DFT results

1. strontium hafnium oxide Sr2Hf3O8 (space group C2/m): G0W0 from r2SCAN, before the exciton calculated G0W0 band gap without excitonic effects 6.74 eV
2. yttrium zinc nitride Y3ZnN (space group Pnma): r²SCAN formation enthalpy -0.98 eV/atom
3. SrCa2O3 (space group Immm): r²SCAN total magnetic moment per atom 0.00 μB/atom
4. vanadium chromium carbide V2Cr2C3 (space group C2/m): r²SCAN modulus of elasticity in shear 137 GPa, Young's modulus 334 GPa
5. Ca3MgFe2(CO3)6 (space group P-3): r²SCAN cell volume per atom 10.8 Å^3/atom
6. tantalum vanadium carbide TaVC (space group P3m1): r²SCAN crystallographic density Dx 10.92 g/cc, E_hull (compound itself excluded from the hull) 58 meV per atom, cohesive energy 7.32 eV/atom, electronic density of states at the Fermi level N(EF) 0.30 per eV per atom
7. Ti-Ag compound TiAg3 (space group P4/nmm), (001) slab: r²SCAN specific surface energy 0.96 J m⁻²
8. V2OF8 (space group P2/c): r2SCAN+U cell volume per atom 14.0 Å^3/atom
9. La-Co-Tl compound La12Co6Tl (space group Im-3): r²SCAN crystallographic density Dx 6.97 g/cc, E_hull (compound itself excluded from the hull) 54 meV per atom, cohesive energy 4.16 eV/atom, electronic density of states at the Fermi level N(EF) 0.83 per eV per atom
10. sillenite Bi12GeO20: r²SCAN calculated energy gap 2.94 eV; vs measured: band gap 3.25 eV (optical)
11. barium magnesium chromium fluoride BaMgCrF7 (space group P21/c): r2SCAN+U (remark: the magnetic order is undecided) total magnetic moment per atom 0.30 μB/atom
12. anti-K2NiF4-type Ca4As2O: r2SCAN+rVV10 cell volume per atom 22.4 Å^3/atom
13. A15 Nb3Pt(111) surface (space group Pm-3n): r²SCAN work function Φ 3.86 eV
14. SrTi3O7 (space group P21/m), (101) surface: r²SCAN specific surface energy 0.66 J m⁻²
15. Ca2NiGe2 (space group C2/m): r²SCAN bulk modulus B0 63 GPa
16. Y3GeN2 (space group P63/mmc): r2SCAN+rVV10 total magnetic moment per atom 0.00 μB/atom